First-principles data

Sc3Ni2Hg (P4/mmm) by LAK (remark: doubtful: it includes the strain energy of another functional's geometry) -> formation energy -0.30 eV per atom
C4H4AlI3N2 (P-1), on the lattice of C4H4GaI3N2 by DFT-LDA (remark: doubtful) -> hole mass (harmonic mean over directions) 1.803 m_e
KGaSe$_2$ (I-42d) by MS2 -> mean electron effective mass 0.33 electron masses
SrCaTiO$_4$ (Cmcm), on the lattice of SrCaGeO4 by hybrid DFT (HSE06) (remark: doubtful) -> hole mass (harmonic mean over directions) 1.328 m_e
Ni$_8$As$_2$P (C2/m), +1.6% biaxial strain in the (001) plane by r²SCAN+rVV10 -> density of states within about 0.4 eV of the Fermi level 0.526 states/eV per atom, energy relative to the unstrained cell 3.899 meV/atom, mean in-plane stress, positive in tension 3.401 GPa
HfMnSe$_4$ (C2/m) by rVV10 -> density of states within about 0.2 eV of the Fermi level 0.246 states/eV per atom, spin polarisation near the Fermi level 35.79 %, shear modulus (Hill average) 17.88 GPa, Young's modulus (Hill average) 45.76 GPa, largest spin moment on one atom 3.067 μB, Poisson's ratio (Hill average) 0.280
2H-niobium(IV) sulfide (P6$_3$/mmc) by r²SCAN+D3(BJ) -> mean distance to the nearest neighbour 2.470 Å, lattice constant a 3.331 Å, shortest distance from Nb to another atom 2.470 Å [experiment: a = 3.33, c = 11.95 Å (X-ray diffraction)]
FeGe2F6 (P-1) by optPBE-vdW -> net magnetic moment 0.44 μB per atom